DFT results

triclinic Y6Bi17PdO36 (P1, triclinic) was studied in r²SCAN (remark: the magnetic order is undecided), where its maximum atomic magnetic moment μ_max equals 0.48 μB, its magnetic polarization J equals 0.01 T and its magnetic energy difference ΔE = E_other − E_FM (lowest-energy other order) equals 0.0 meV per magnetic atom. Within r²SCAN, monoclinic AuHf8Ti15O48 (Cm, monoclinic) (remark: the magnetic order is undecided) is found to have a maximum atomic magnetic moment μ_max of 0.32 μB, a magnetic polarization J of 0.01 T and a magnetic energy difference ΔE = E_other − E_FM (lowest-energy other order) of 0.0 meV per magnetic atom. Within r²SCAN, Mn2Ga5 (P4/mbm) (remark: the magnetic order is undecided) is found to have a maximum atomic magnetic moment μ_max of 2.87 μB, a magnetic polarization J of 0.58 T, a Fermi-level spin polarization magnitude of 27 % and a magnetic energy difference ΔE = E_other − E_FM (lowest-energy other order) of 1 meV per magnetic atom. Measurements on it find an ordered moment of 1.777 μB (for Mn, neutron diffraction) and a saturation moment per atom of 0.3871 μB (magnetisation measurement). Within r²SCAN, orthorhombic V2Sb (Pmmn, orthorhombic) is found to have a maximum atomic magnetic moment μ_max of 2.11 μB, a magnetic polarization J of 0.00 T and a Fermi-level spin polarization magnitude of 0.00 %. Within r2SCAN+rVV10, triclinic Cd3Nb(H2PO3)8·4H2O (P1, triclinic) (remark: the magnetic order is undecided) is found to have a maximum atomic magnetic moment μ_max of 1.56 μB, a magnetic polarization J of 0.05 T and a magnetic energy difference ΔE = E_other − E_FM (lowest-energy other order) of 0.0 meV per magnetic atom. Within r²SCAN, hexagonal Fe3AlSi2 (P6/mmm, hexagonal) is found to have a maximum atomic magnetic moment μ_max of 1.96 μB, a magnetic polarization J of 0.00 T, a Fermi-level spin polarization magnitude of 0.00 % and a magnetic energy difference ΔE = E_other − E_FM (lowest-energy other order) of -38 meV per magnetic atom. Within r²SCAN, FeTh5Se4 (C2/m) is found to have a maximum atomic magnetic moment μ_max of 0.39 μB, a magnetic polarization J of 0.00 T, a Fermi-level spin polarization magnitude of 0.00 % and a magnetic energy difference ΔE = E_other − E_FM (lowest-energy other order) of -47 meV per magnetic atom. Within r2SCAN+rVV10, rhombohedral Ag6MgF12 (R-3, rhombohedral) is found to have a maximum atomic magnetic moment μ_max of 0.42 μB, a magnetic polarization J of 0.18 T, a Fermi-level spin polarization magnitude of 100 % and a magnetic energy difference ΔE = E_other − E_FM (lowest-energy other order) of 7 meV per magnetic atom.